PBE+U run on sodium vanadium chromium oxide (NaV₄Cr₃O₁₂) (space group No. 1) finished: volume = 10.5 Å³ per atom
DFT-LDA run on scandium aluminum oxide (ScAlO₃) (space group No. 8) finished: volume = 10.4 Å³ per atom; vs observed: ScAlO3 (Pnma): volume 9.30 Å³/atom (diffraction)
DFT (PBE) run on hafnium titanium vanadium sulfide (HfTi₂VS₈) (space group No. 3) finished: volume = 21.4 Å³ per atom
DFT (PBEsol) run on Al5PAs4 (space group R3m), -1% biaxial strain in the (0001) plane finished: volume = 22.1 Å³ per atom